DFT results

B$_5$N$_3$PAs (Imm2), pressurized to 4 GPa
functional: PET-OMat-S (machine-learned potential)
lattice thermal conductivity at 300 K, averaged over x, y and z: 72.22 W/(m·K)
average lattice thermal conductivity of the isotopically pure crystal at 300 K: 75.78 W/(m·K)

ordered CsLaS$_{0.5}$Se$_{1.5}$ (P3m1), biaxially strained by -0.75% in the (0001) plane
functional: PET-MAD-S 1.6 (machine-learned potential)
strain energy: 0.899 meV/atom
average of the two in-plane principal stresses (tension taken as positive): -0.554 GPa

CsGeSbI6 (P312)
functional: PBE0
min. optical phonon freq. at Γ (imag. as negative): -36.25 cm⁻¹

RuPt2AgAl2 (P-4m2)
functional: HSE06
min. optical phonon freq. at Γ (imag. as negative): 85.67 cm⁻¹

V$_5$Fe$_2$Ru (Cmmm)
functional: r2SCAN
remark: doubtful
spin polarisation near the Fermi level: 14.24 %
largest local magnetic moment (spin contribution): 2.289 Bohr magnetons

CaN$_6$ (Fddd)
functional: PBEsol
E$_{form}$: -0.2 eV/atom
experimental value: formation enthalpy = 14.6 kJ/mol

Au2MgZn (P4/mmm)
functional: PBEsol
remark: doubtful
⟨v$_F$⟩: 12.80 10⁵ m/s

MgZn$_2$Ga$_3$ (Cmmm)
functional: PET-OMat-S (machine-learned potential)
min. optical phonon freq. at Γ (imag. as negative): 69.81 cm⁻¹

CdSc4C2S (P-6m2)
functional: PET-OMat-S (machine-learned potential)
C$_{44}$: 25.42 GPa
polycrystalline Poisson's ratio ν (Hill average): 0.260
longitudinal acoustic velocity (polycrystalline average): 5.714 km/s
transverse wave speed c$_T$ in a polycrystalline solid: 3.253 km/s
θ$_D$^el: 417.3 K

cubic Cu$_3$N, biaxially strained by +0.75% in the (001) plane
functional: LAK
volume per atom: 15 Å³/atom
experimental value: unstrained Cu3N (Pm-3m): volume = 13.87 Å³/atom (diffraction)

LaLuV2O8 (I-4m2)
functional: LAK
remark: doubtful: it includes the strain energy of another functional's geometry
mixing energy relative to LaVO$_4$ and LuVO$_4$ in the I41/amd structure: 30.95 meV/atom

YCdCu (I4mm)
functional: HSE12s
electronic density of states near the Fermi level (within about 0.2 eV): 0.533 states/eV per atom
⟨v$_F$⟩: 5.933 10⁵ m/s